First-principles data

Measurements on ScCl3 (R-3) find a formation enthalpy of -943.8 kJ/mol (298 K).
Q: What does r²SCAN+rVV10 give for ScCl3 (space group R-3)?
A: The E_form is -2.51 eV per atom.

Experiment gives LuIr (Pm-3m) a = 3.33 Å (CsCl type).
Task: estimate the B3LYP result for CsCl-type LuIr.
Answer: lattice parameter a 3.386 Å

Measurements on LiBO2 (P21/c) find a = 5.853, b = 4.346 Å (monoclinic, infinite BO2 chains, single crystal, P2_1/c setting, single-crystal XRD, on the paper's own axes).
Task: estimate the B3LYP result for LiBO2 (space group P2_1/c).
Answer: lattice parameter a 5.641 Å, cell parameter along the b axis 4.376 Å, c-axis lattice parameter 6.678 Å and ∠(a, c) 109.36 degrees

Experimentally, BAs (F-43m) has a shear modulus of 128 GPa (zincblende, single crystal, averaged), a Young's modulus of 388 GPa (cubic, single crystal), a Poisson's ratio of 0.22 (cubic), a C11 of 285 GPa (zinc blende, single crystal, surface acoustic waves and picosecond ultrasonics) and a C12 of 79.5 GPa (cubic, single crystal, 298 K).
Q: What does HSE06+D3 give for cubic BAs (space group F-43m)?
A: The isotropic shear modulus is 146 GPa, the Young's modulus (isotropic average) is 332 GPa, the aggregate Poisson's ratio is 0.140, the elastic stiffness c11 is 308 GPa, the elastic stiffness c12 is 76.9 GPa and the elastic stiffness c13 is 76.9 GPa.

Q: What does PBE0 give for bertrandite Be4Si2O7(OH)2?
A: The elastic stiffness c33 is 237 GPa, the elastic stiffness c44 is 94.1 GPa and the elastic stiffness c66 is 65.4 GPa.

Experiment gives V2O3 (monoclinic, antiferromagnetic insulator, C2/c) a band gap of 0.75 eV (single crystal, optical conductivity).
Task: estimate the r²SCAN0 result for corundum-type V2O3 (space group R-3c).
Answer: theoretical bandgap energy 3.43 eV

Q: What does HSEsol give for MnSO4 (space group Cmcm)?
A: The theoretical direct band gap is 5.96 eV.

In the lab, SrTe (Fm-3m) shows a smallest direct gap of 3.6 eV (optical spectroscopy).
Task: estimate the HSE result for rock-salt SrTe.
Answer: theoretical direct band gap 3.29 eV

Task: estimate the RPBE result for Ba(IO3)2·H2O (space group C2/c) (remark: from a calculation that gave no moduli).
Answer: elastic stiffness c11 6.4 GPa, elastic stiffness c12 3.7 GPa, elastic stiffness c13 7.7 GPa, elastic stiffness c33 50.5 GPa, elastic stiffness c44 14.3 GPa and elastic stiffness c66 -2.9 GPa

Task: estimate the r²SCAN0 result for marcasite FeTe2 (space group Pnnm).
Answer: magnetization M 0.67 μ_B/atom

Q: What does r²SCAN+D3 give for EuZn2P2 (space group P-3m1)?
A: The cell volume per atom is 19.3 Å³/atom.

As measured, La2MgTiO6 (P21/c) has a = 5.564 Å (powder XRD, on the paper's own axes).
Task: estimate the SCAN result for La2MgTiO6 (space group P2_1/c).
Answer: lattice parameter a 5.545 Å, cell parameter along the b axis 5.571 Å, c-axis lattice parameter 9.603 Å and ∠(a, c) 125.19 degrees